Calculated properties

[r2SCAN shifted to the HSE06 gap] Ag2CuF4 (#65): refractive index at long wavelengths = 1.62, electronic permittivity = 2.63, refractive index at 589 nm = 1.65, birefringence at long wavelengths = 0.039, birefringence at 589 nm = 0.041, Abbe number = 27
[r2SCAN shifted to the HSE06 gap] Na3LiTcO5 (P-1): refractive index at long wavelengths = 2.16, electronic permittivity = 4.69, refractive index at 589 nm = 2.09, birefringence at long wavelengths = 0.154, birefringence at 589 nm = 1.589, onset of direct absorption at 1 per μm = 1.89 eV
[r2SCAN shifted to the HSE06 gap] MgZnSeS (P3m1): refractive index at long wavelengths = 2.20, electronic permittivity = 4.86, refractive index at 589 nm = 2.30, birefringence at long wavelengths = 0.027, birefringence at 589 nm = 0.045, Abbe number = 16
[r2SCAN shifted to the HSE06 gap] Na4U3MoN8 (#166): refractive index at long wavelengths = 2.89, electronic permittivity = 8.38, refractive index at 589 nm = 2.50, birefringence at long wavelengths = 1.054, birefringence at 589 nm = 0.569, onset of direct absorption at 1 per μm = 1.57 eV
[r2SCAN+U shifted to the HSE06 gap] Ba2Ti2F11 (#154): refractive index at long wavelengths = 2.61, electronic permittivity = 6.80, refractive index at 589 nm = 1.52, birefringence at long wavelengths = 0.704, birefringence at 589 nm = 0.058, onset of direct absorption at 1 per μm = 0.49 eV
[r2SCAN+rVV10 shifted to the HSE06 gap] TeO2 (#15): refractive index at long wavelengths = 2.12, electronic permittivity = 4.51, refractive index at 589 nm = 2.19, birefringence at long wavelengths = 0.317, birefringence at 589 nm = 0.357, Abbe number = 24 [lab value: TeO2 (alpha, tetragonal paratellurite, P41212): electronic permittivity 5.38 (single crystal, along c, 300 K, FT-IR reflectance); TeO2 (phase not stated): refractive index 2.26 (single crystal, at 630 nm, anomalous Bragg diffraction geometry); TeO2 (tellurite, Pbca): size of the birefringence 0.35 (single crystal, at 671 nm)]
[r2SCAN shifted to the HSE06 gap] ZrNb3O6 (#148): refractive index at long wavelengths = 2.67, electronic permittivity = 7.15, refractive index at 589 nm = 3.06, birefringence at long wavelengths = 0.035, birefringence at 589 nm = 0.081, onset of direct absorption at 1 per μm = 2.18 eV
[r2SCAN shifted to the HSE06 gap] orthorhombic perovskite NdGaO3: refractive index at long wavelengths = 2.03, electronic permittivity = 4.13, refractive index at 589 nm = 2.07, birefringence at long wavelengths = 0.033, birefringence at 589 nm = 0.035, Abbe number = 46 [lab value: electronic permittivity 4.41 (along c, 295 K, infrared generalized ellipsometry)]
[r2SCAN shifted to the HSE06 gap] Sr4CdF10 (#87): refractive index at long wavelengths = 1.48, electronic permittivity = 2.20, refractive index at 589 nm = 1.49, birefringence at long wavelengths = 0.000, birefringence at 589 nm = 0.000, Abbe number = 95
[r2SCAN shifted to the HSE06 gap] Rb2CaCuF6 (#123): refractive index at long wavelengths = 1.45, electronic permittivity = 2.10, refractive index at 589 nm = 1.46, birefringence at long wavelengths = 0.021, birefringence at 589 nm = 0.023, Abbe number = 100
[r2SCAN shifted to the HSE06 gap] Li8NbO6 (#2): refractive index at long wavelengths = 1.83, electronic permittivity = 3.33, refractive index at 589 nm = 1.95, birefringence at long wavelengths = 0.041, birefringence at 589 nm = 0.141, onset of direct absorption at 1 per μm = 2.05 eV
[r2SCAN+rVV10 shifted to the HSE06 gap] C22H20Ag2F6N4O6S2 (P-1): refractive index at long wavelengths = 1.72, electronic permittivity = 2.96, refractive index at 589 nm = 1.75, birefringence at long wavelengths = 0.291, birefringence at 589 nm = 0.333, Abbe number = 28
[r2SCAN shifted to the HSE06 gap] Na2Cu(SeO4)2 (#2): refractive index at long wavelengths = 1.64, electronic permittivity = 2.67, refractive index at 589 nm = 1.65, birefringence at long wavelengths = 0.096, birefringence at 589 nm = 0.105, Abbe number = 46
[r2SCAN+U shifted to the HSE06 gap] FeScF6 (Fm-3m): refractive index at long wavelengths = 1.46, electronic permittivity = 2.14, refractive index at 589 nm = 1.48, Abbe number = 47, onset of direct absorption at 1 per μm = 5.72 eV, calculated onset above band gap = 0.01 eV
[r2SCAN shifted to the HSE06 gap] Sr2TiSnO6 (#225): refractive index at long wavelengths = 2.02, electronic permittivity = 4.07, refractive index at 589 nm = 2.06, Abbe number = 31, onset of direct absorption at 1 per μm = 4.92 eV, calculated onset above band gap = 0.07 eV
[r2SCAN+rVV10 shifted to the HSE06 gap] Pu2Br2Cl3 (#12): refractive index at long wavelengths = 2.78, electronic permittivity = 7.71, refractive index at 589 nm = 2.14, birefringence at long wavelengths = 1.342, birefringence at 589 nm = 0.490, onset of direct absorption at 1 per μm = 0.71 eV
[r2SCAN+rVV10 shifted to the HSE06 gap] RbAuTe (#51): refractive index at long wavelengths = 2.57, electronic permittivity = 6.63, refractive index at 589 nm = 3.32, birefringence at long wavelengths = 0.864, birefringence at 589 nm = 2.263, onset of direct absorption at 1 per μm = 1.97 eV
[r2SCAN+rVV10 shifted to the HSE06 gap] C2H6Cl3O2Ta (P-1): refractive index at long wavelengths = 1.82, electronic permittivity = 3.30, refractive index at 589 nm = 1.86, birefringence at long wavelengths = 0.115, birefringence at 589 nm = 0.135, Abbe number = 24
[r2SCAN shifted to the HSE06 gap] EuTiO3Cl (#12): refractive index at long wavelengths = 2.01, electronic permittivity = 4.06, refractive index at 589 nm = 2.08, birefringence at long wavelengths = 0.076, birefringence at 589 nm = 0.114, Abbe number = 16
[r2SCAN+U shifted to the HSE06 gap] MnCr3(PO4)4 (#6): refractive index at long wavelengths = 1.85, electronic permittivity = 3.44, refractive index at 589 nm = 1.90, birefringence at long wavelengths = 0.094, birefringence at 589 nm = 0.108, Abbe number = 20
[r2SCAN shifted to the HSE06 gap] LiBaUN3 (P21/m): refractive index at long wavelengths = 2.47, electronic permittivity = 6.08, refractive index at 589 nm = 2.63, birefringence at long wavelengths = 0.270, birefringence at 589 nm = 0.294, onset of direct absorption at 1 per μm = 2.70 eV
[r2SCAN+rVV10 shifted to the HSE06 gap] CsCeS2 (R-3m): refractive index at long wavelengths = 2.01, electronic permittivity = 4.05, refractive index at 589 nm = 2.07, birefringence at long wavelengths = 0.072, birefringence at 589 nm = 0.086, Abbe number = 20
[r2SCAN+rVV10 shifted to the HSE06 gap] Tl4SiS4 (#9): refractive index at long wavelengths = 2.71, electronic permittivity = 7.37, refractive index at 589 nm = 3.01, birefringence at long wavelengths = 0.110, birefringence at 589 nm = 0.163, onset of direct absorption at 1 per μm = 2.72 eV
[r2SCAN shifted to the HSE06 gap] Ag2Ta2(P2O7)3 (#176): refractive index at long wavelengths = 1.69, electronic permittivity = 2.87, refractive index at 589 nm = 1.73, birefringence at long wavelengths = 0.035, birefringence at 589 nm = 0.042, Abbe number = 26